Simulation summary

Formula; Space group; Case; expt.; Method; Remark; Result
Ba2SiGeO6; P21; -; -; PBEsol; -; "ε_∞ (isotropic average) 3.200; polarization-averaged long-wavelength refractive index 1.789"
Ga2AlN3; I-4m2; uniaxial [110] strain of -0.8%; Ga2AlN3 (alloy, P63mc): band gap = 4.09 eV (film, photoluminescence peak); HSE06; -; calculated minimum vertical band gap 3.746 eV
AlNbO4 (aluminum orthoniobate); Pnc2; -; -; PBEsol; -; minimum optical phonon frequency ω_min at the Γ point (imaginary modes negative) 144.1 cm⁻¹
Sb2Al3As5; I-4m2; under an applied pressure of 3 GPa; -; MACE-MPA-0 (machine-learned potential); without LO-TO splitting; ω_max(Γ) 365 cm⁻¹
Ni3Si (trinickel silicide); Pm-3m; [110]–[001] shear strain: +2.25%; -; PBEsol; -; "density of states within about 0.2 eV of the Fermi energy 0.552 states/eV per atom; average Fermi velocity 1.514 10⁵ m/s; strain energy 2.415 meV per atom; shear component of the stress tensor 3.323 GPa"
Ba2BO3Br; P-3m1; -; -; HSE06; -; E_f -2.85 eV/atom
ThCr2Si2-type SrCo2Si2; -; +1% equibiaxial strain in (001); unstrained SrCo2Si2 (I4/mmm): a = 3.974 Å (powder X-ray diffraction); r2SCAN; -; "lattice parameter along the a axis 3.943 Å; unit cell dimension c 10.71 Å; density 5.221 g/cc; mean nearest-neighbor separation 2.444 Å; min. Sr–1NN distance 3.207 Å; distance from strontium to the furthest atom in its first coordination sphere 3.324 Å"
InGaS2; R3m; -0.5% uniaxial strain along [0001]; -; LDA; -; cell volume per atom 22.6 Å3/atom
Cr2IrAu5; I4/mmm; -; -; r2SCAN; -; minimum optical phonon frequency ω_min at the Γ point (imaginary modes negative) 61.42 cm⁻¹
HfTaGaC; P-3m1; +1% equibiaxial strain in (11-20); -; PET-MAD-S 1.6 (machine-learned potential); -; "strain energy 2.927 meV per atom; avg. in-plane stress (+ = tension) 3.160 GPa"
Co4Ti3Ni; Im-3m; -; -; PBEsol; -; magnetic moment 0.11 μB per atom
In2Ga2Se2STe; Cm; -; -; rVV10; -; E_f -0.47 eV/atom
VCdBr4; C2/m; -; -; r2SCAN+D3(BJ); -; magnetic moment 0.50 μB per atom
KGaPH; P3m1; -; -; r2SCAN+D4; -; static dielectric constant 8.9
TaPt2Al; P4/mmm; -; -; HSE06; -; E_f -0.93 eV/atom
cubic gallium(III) antimonide; -; [110]–[001] shear strain: +6.75%; -; MACE-MPA-0 (machine-learned potential); -; minimum optical phonon frequency ω_min at the Γ point (imaginary modes negative) 194.4 cm⁻¹